* Sm2Ge2O7 (space group C2/m): r2SCAN energy of formation -2.78 eV per atom
* Sc4SeS2 (space group R-3m): r2SCAN energy of formation -1.73 eV per atom
* Heusler AlHfNi2 (space group Fm-3m): r2SCAN energy of formation -0.65 eV per atom [observed: formation enthalpy -232.8 kJ/mol (high-temperature direct synthesis calorimetry)]
* InPtY (space group P-62m): r2SCAN energy of formation -1.13 eV per atom
* Mo2O5 (space group I-4): r²SCAN+U energy of formation -1.91 eV per atom
* Pt4Mo (space group I4/m): r2SCAN energy of formation -0.28 eV per atom
* Ga2Sr3Ge4O14 (space group C2): HSE06 energy of formation -2.23 eV per atom
* InNi4Sb (space group Cmcm): r²SCAN+rVV10 energy of formation -0.15 eV per atom